formula	symmetry	case	method	remark	result	experimental value
hexagonal Ta2Mo3C2N3	P-6m2	-	PBEsol	-	electron-phonon resistivity at 300 K 30.2 μΩ cm	-
Ca2RhAgGa	Imm2	-	r2SCAN	without LO-TO splitting	highest phonon wavenumber at q = 0 (without LO–TO splitting) 233 1/cm	-
GePTe3	R-3	-3% biaxial strain in the (0001) plane	rVV10	-	(0001) out-of-plane strain 4.863 %	-
trigonal AuCuZn	P3m1	-	r2SCAN	-	product of resistivity and electron mean free path in the ab plane 8.348 10⁻¹⁶ Ω m²; c-axis resistivity scaling figure of merit (ρ0λ) 8.681 10⁻¹⁶ Ω m²	-
trigonal Mg2EuAs2	P-3m1	-	PET-OMat-S (machine-learned potential)	without LO-TO splitting	highest phonon wavenumber at q = 0 (without LO–TO splitting) 262 1/cm	-
trigonal Li3LaAs2	P-3m1	-	r2SCAN	-	mean atomic volume 19.2 Å^3/atom	-
tetragonal Ag2HfZn3	P4/mmm	-	PBEsol	-	mean atomic volume 15.9 Å^3/atom	-
trigonal ZnHgSeTe	P3m1	+3% biaxial strain parallel to (001), zero out-of-plane strain	PET-OMAD-S (machine-learned potential)	-	lowest optical-branch frequency at the BZ center (negative for an imaginary mode) 22.03 1/cm	-
RhCu3	Pmmm	-	r2SCAN	-	electron-phonon resistivity at 300 K 12.2 μΩ cm	-
HgPb3S3Se	Pmmm	-	HSEsol	-	mean atomic volume 24.9 Å^3/atom	-
Ga2S2Se	Imm2	-	PET-OMAD-S (machine-learned potential)	-	lowest optical-branch frequency at the BZ center (negative for an imaginary mode) 54.03 1/cm	-
monoclinic SnGe3S2Se6	Pm	-	HSE06+D3(BJ)	-	theoretical band gap Eg 0.28 eV	-
tetragonal PdCuAl2	P4/mmm	-	rMS-RPBEl	-	mean atomic volume 13.8 Å^3/atom	-
tetragonal Ga4NAs2Sb	I-42m	-	r2SCAN	-	cell parameter a 5.519 Å; lattice parameter c 10.72 Å; ρ 5.740 g/cm3; avg. NN distance rNN 2.195 Å	-
TaTiNbAu	P4mm	-	SOGGA11	without LO-TO splitting	highest phonon wavenumber at q = 0 (without LO–TO splitting) 243 1/cm	-
rhombohedral AgTaCl6	R-3	under biaxial strain of +0.75% in the (0001) plane	r2SCAN	-	lowest optical-branch frequency at the BZ center (negative for an imaginary mode) 45.81 1/cm	-
trigonal NaCaLaCl6	P3	-	r2SCAN	-	mean atomic volume 23.7 Å^3/atom	-
orthorhombic ScLaSi2	Amm2	-	HSE12	-	near-Fermi-level density of states (DOS, window half-width ≈ 0.2 eV) 0.496 states/eV per atom; average Fermi velocity 3.724 10⁵ m/s	-
orthorhombic SrCuO2	-	shear strain of +2.4% between the [010] and [001] directions	PBEsol+DMFT	-	theoretical band gap Eg 1.48 eV	SrCuO2 (Cmcm): optical gap = 1.42 eV (roughly, for light polarised along the Cu–O chains, at 300 K, by optical absorption and photoreflectance, on a single crystal)
rhombohedral Sr3Bi2Se6	R-3m	[1-100] axis strained uniaxially by -1.5%	MACE-MPA-0+D3(BJ) (machine-learned potential)	-	E_strain 1.152 meV per atom; longitudinal stress in uniaxial tension (+) or compression (−) -0.830 GPa	-
Li2MgZnH6	R3	-	HISS	-	S-wave velocity of the polycrystalline material 3.884 km/s; Debye temperature derived from elastic moduli 619.1 K	-
orthorhombic Hf2NbIn	Cmmm	-	r2SCAN+rVV10	-	mean atomic volume 20.6 Å^3/atom	-
monoclinic ordered ZnGa0.5Al0.5	C2/m	under an applied pressure of 8 GPa	PBEsol	-	mean atomic volume 14.2 Å^3/atom	-
HgTe	F-43m	+2% uniaxial strain along [111]	PBEsol	-	mean atomic volume 34.8 Å^3/atom	unstrained HgTe (F-43m): volume = 33.70 Å³/atom (diffraction)
monoclinic CaGa2SiPN3	Cm	-	r2SCAN	-	static dielectric constant ε0 13.2	-
NbPd6Ga	P4/mmm	on the lattice of NbNi6Ga	HSE06	-	theoretical band gap Eg 0.00 eV	-
Zr4SiC2Sb	P-6m2	-	MACE-MPA-0 (machine-learned potential)	without LO-TO splitting	highest phonon wavenumber at q = 0 (without LO–TO splitting) 465 1/cm	-
In6N2P2SbAs	P1	-	HSE06	-	formation enthalpy -0.04 eV/atom	-
rhombohedral CdBe4S4Se	R3m	-	PET-MAD-S 1.6 (machine-learned potential)	without LO-TO splitting	highest phonon wavenumber at q = 0 (without LO–TO splitting) 634 1/cm	-
orthorhombic Zn6S5Se	Pmm2	-	B1WC	-	theoretical band gap Eg 2.81 eV	-
orthorhombic ordered Sn0.5Ge0.5O2	Cmmm	-	PET-OMAD-S (machine-learned potential)	-	incompressibility 206 GPa	-
tetragonal ordered GaP0.6Sb0.4	I-4m2	-	PBEsol	-	mean atomic volume 23.2 Å^3/atom	-